HgZnSe₂ in Pna2₁
functional: r²SCAN and r²SCAN+rVV10
electronic permittivity: 8.50
ionic permittivity: 5.98
refractive index: 2.92
birefringence: 0.052
reflectance below the gap: 0.239
electronic polarisability: 17.4 Å³ per formula unit

Cu₂Mn₃O₈ in C2/m
functional: r²SCAN+U and HSE06
electronic permittivity: 6.27
ionic permittivity: 7.17
refractive index: 2.50
birefringence: 0.400
reflectance below the gap: 0.184
electronic polarisability: 19.9 Å³ per formula unit

Mg₂TiSnO₆ in R3
functional: r²SCAN
electronic permittivity: 4.29
ionic permittivity: 12.7
refractive index: 2.07
birefringence: 0.021
reflectance below the gap: 0.122
electronic polarisability: 13.3 Å³ per formula unit

CaNb₂O₆ in P-31m
functional: r²SCAN
remark: has imaginary modes
electronic permittivity: 4.38
refractive index: 2.09
birefringence: 0.426
reflectance below the gap: 0.125
electronic polarisability: 15.1 Å³ per formula unit
highest polar longitudinal frequency: 746 cm-1
expt.: CaNb2O6 (Pbcn): refractive index 2.19 (along c, immersion in S-Se melts)

BaMnP₂O₇ in P-1
functional: r²SCAN+U and HSE06
electronic permittivity: 2.79
ionic permittivity: 6.13
refractive index: 1.67
birefringence: 0.025
reflectance below the gap: 0.063
electronic polarisability: 13.1 Å³ per formula unit

AgCrO₄ in Cmcm
functional: PBEsol+U
remark: has imaginary modes
electronic permittivity: 13.3
refractive index: 3.64
birefringence: 1.509
reflectance below the gap: 0.324
electronic polarisability: 16.5 Å³ per formula unit
highest polar longitudinal frequency: 929 cm-1

CaGe4O9 in C2
functional: HSE
electronic permittivity: 3.15
refractive index: 1.77
birefringence: 0.031
reflectance below the gap: 0.078
electronic polarisability: 16.9 Å³ per formula unit

K₂CoWO₂(PO₄)₂ in P4₁2₁2
functional: HSE
electronic permittivity: 2.86
refractive index: 1.69
birefringence: 0.040
reflectance below the gap: 0.066
electronic polarisability: 20.9 Å³ per formula unit

As2TeSe2 in C2/m
functional: r²SCAN and r²SCAN+rVV10
electronic permittivity: 17.6
ionic permittivity: 56.4
refractive index: 4.19
birefringence: 1.085
reflectance below the gap: 0.378
electronic polarisability: 26.4 Å³ per formula unit

InSb(P₂O₇)₂ in Pna2₁
functional: r²SCAN
electronic permittivity: 2.75
ionic permittivity: 3.49
refractive index: 1.66
birefringence: 0.008
reflectance below the gap: 0.061
electronic polarisability: 22.6 Å³ per formula unit

HfS₂ in R-3m
functional: HSE
electronic permittivity: 6.77
refractive index: 2.60
birefringence: 0.719
reflectance below the gap: 0.198
electronic polarisability: 10.7 Å³ per formula unit
expt.: HfS2 (P-3m1): electronic permittivity 6.2 (in the basal plane), refractive index 2.49

Ba3LaTa3O12 in R3m
functional: r²SCAN
remark: has imaginary modes
electronic permittivity: 4.71
refractive index: 2.17
birefringence: 0.068
reflectance below the gap: 0.136
electronic polarisability: 34.9 Å³ per formula unit
highest polar longitudinal frequency: 856 cm-1
expt.: Ba3LaTa3O12 (phase not stated): refractive index 2.161 (at 589 nm, middle principal value)